Computed values

Task: estimate the r2SCAN meta-GGA result for Ti3Ge2 [P4/mbm].
Answer: E_form -0.70 eV per atom

Q: What does r2SCAN meta-GGA give for Al3CuY2 [Cm]?
A: The E_form is -0.50 eV per atom.

Q: What does r2SCAN meta-GGA give for niobium iron antimonide half-Heusler?
A: The E_form is -0.26 eV per atom.

Q: What does r2SCAN meta-GGA give for Mg6LaGe2 [C2/m]?
A: The E_form is -0.26 eV per atom.

Q: What does r2SCAN meta-GGA give for RbInO2 [R-3m]?
A: The E_form is -1.74 eV per atom.

Task: estimate the r2SCAN meta-GGA result for γ-TiAl [P4/mmm].
Answer: E_form -0.45 eV per atom
In the lab, it shows a formation enthalpy of -72.7 kJ/mol.

Q: What does r2SCAN meta-GGA give for chalcopyrite zinc germanium phosphide?
A: The E_form is -0.29 eV per atom.
In the lab, it shows a formation enthalpy of -96.7 kJ/mol.

Task: estimate the r2SCAN meta-GGA result for Hf6N [P-31m].
Answer: E_form -0.61 eV per atom

Task: estimate the r2SCAN meta-GGA result for Sc6Co2Si [P-62m].
Answer: E_form -0.21 eV per atom

Task: estimate the r2SCAN meta-GGA result for Co3C [Pnma].
Answer: E_form 0.23 eV per atom
As measured, it has a formation enthalpy of 16.511 kJ/mol (298 K).

Q: What does r2SCAN meta-GGA give for HfBa2O4 [I4/mmm]?
A: The E_form is -3.42 eV per atom.

Q: What does r2SCAN meta-GGA give for melilite-type ZnBa2Ge2O7?
A: The E_form is -2.38 eV per atom.

Q: What does r2SCAN meta-GGA give for PtLaGe2 [Immm]?
A: The E_form is -0.99 eV per atom.

Q: What does r2SCAN meta-GGA give for strontium zinc oxide (SrZnO2) [P3_121]?
A: The E_form is -2.30 eV per atom.

Q: What does r2SCAN meta-GGA give for Heusler InCu2Sc?
A: The E_form is -0.36 eV per atom.

Q: What does r2SCAN meta-GGA give for MnFe2Co3 [P4/mmm]?
A: The E_form is -0.23 eV per atom.

Q: What does r2SCAN meta-GGA give for Zr3Ba8Sb4O24 [Pm-3m]?
A: The E_form is -2.85 eV per atom.

Task: estimate the r2SCAN meta-GGA result for AlW3 [Pm-3n].
Answer: E_form -0.08 eV per atom

Task: estimate the r2SCAN meta-GGA result for TaSc3N4 [P6_3/mmc].
Answer: E_form -2.02 eV per atom

Q: What does r2SCAN meta-GGA give for NiZrGe [Pnma]?
A: The E_form is -0.82 eV per atom.

Q: What does r2SCAN meta-GGA give for ZrFe4Si2 [Pnnm]?
A: The E_form is -0.41 eV per atom.

Task: estimate the r2SCAN meta-GGA result for Ga3O3(PO4) [R3m].
Answer: E_form -2.21 eV per atom

Task: estimate the r2SCAN meta-GGA result for thortveitite-type calcium pyroarsenate.
Answer: E_form -2.27 eV per atom

Task: estimate the r2SCAN meta-GGA result for TaTiC2 [R-3m].
Answer: E_form -0.90 eV per atom